First-principles data

We ran r2SCAN meta-GGA on HfGeSi [F222, orthorhombic] and found that its volume is 16.8 Å³/atom. We ran PET-MAD-S 1.6 (machine-learned potential) on ScNbGa2Sb2 [Amm2] (+1.6% biaxial strain in the (001) plane) and found that its volume is 20.3 Å³/atom. When Y11Fe4In9 [Cmmm] is calculated with DFT (PBE), the volume is 24.1 Å³/atom. When FeNi [Pm-3m] is calculated with AM05, the volume is 11.0 Å³/atom. As measured, FeNi (P4/mmm) has a volume of 11.49 Å³/atom (diffraction). We ran EAM (force field) on NiCuAl2 [P2/m] (-0.5% biaxial strain in the (001) plane) (remark: doubtful: it relaxed to a cell whose proportions differ from the given one's by over 8%) and found that its volume is 14.1 Å³/atom. We ran DFT (PBEsol) on HfZrTi2S8 [C222, orthorhombic] and found that its volume is 20.9 Å³/atom. We ran r2SCAN meta-GGA on TaNbSe5 [Cmcm, orthorhombic] and found that its volume is 39.4 Å³/atom. When Ag3Cu3Sn2 [Pmm2, orthorhombic] (under biaxial strain of -1% in the (001) plane) is calculated with MACE-MPA-0 (machine-learned potential), the volume is 17.0 Å³/atom. When metallic silver [R-3m, rhombohedral] is calculated with SCC-DFTB (tight binding), the volume is 19.3 Å³/atom. When Ag (Fm-3m) is measured, the volume is 17.06 Å³/atom (diffraction). When Rb2NiGe2O6 [C2221, orthorhombic] is calculated with PBE+U, the volume is 17.1 Å³/atom. We ran rev-vdW-DF2 on WReTe4 [P-6m2, hexagonal] (at a pressure of 4 GPa) and found that its volume is 23.6 Å³/atom. We ran DFT (PBE) on α′-Ag3In [Pm-3m, cubic] (under biaxial strain of +0.8% in the (111) plane) and found that its volume is 19.1 Å³/atom. Measurements on unstrained Ag3In (Pm-3m) find a volume of 17.79 Å³/atom (diffraction).